Computed values

[DFT-r2SCAN] Rb2AuIn (Cmcm): magnetic moment per atom = 0.00 μ_B/atom
[DFT-r2SCAN] As2TeSe2 (Cm): magnetic moment per atom = 0.00 μ_B/atom
[DFT-r2SCAN] BaTiWO6 (P6322): magnetic moment per atom = 0.00 μ_B/atom
[HSEsol] BaPb2F6 (P-62m): magnetic moment per atom = 0.00 μ_B/atom
[r2SCAN+D4] alpha-tellurium dioxide: magnetic moment per atom = 0.00 μ_B/atom
[DFT-PBE] CaCdSn (P63mc): magnetic moment per atom = 0.00 μ_B/atom
[r2SCAN+rVV10] ScGeSi (Cmcm): magnetic moment per atom = 0.00 μ_B/atom
[DFT-r2SCAN] Rh2CoSe4 (C2/m): magnetic moment per atom = 0.00 μ_B/atom
[DFT-r2SCAN] Heusler InCu2Sc (Fm-3m): magnetic moment per atom = 0.00 μ_B/atom
[r2SCAN+rVV10] Ge2H2O3 (Fd-3m): magnetic moment per atom = 0.00 μ_B/atom
[r2SCAN+U] RbCrS2O8 (P-3) (remark: the magnetic order is undecided): magnetic moment per atom = 0.25 μ_B/atom [measured: saturation moment per atom 0.25 μB (powder, 1.8 K, magnetisation against field)]
[DFT-r2SCAN] BeCaC2 (Amm2): magnetic moment per atom = 0.00 μ_B/atom
[r2SCAN+rVV10] Th3U2Pd2Pt13 (P4/mmm) (remark: the magnetic order is undecided): magnetic moment per atom = 0.24 μ_B/atom
[r2SCAN+rVV10] Ir3Pa3Sb4 (I-43d): magnetic moment per atom = 0.00 μ_B/atom
[r2SCAN+D4] ScSbO3 (P6_3mc): magnetic moment per atom = 0.00 μ_B/atom
[DFT-r2SCAN] LuSr2SbO6 (C2/m): magnetic moment per atom = 0.00 μ_B/atom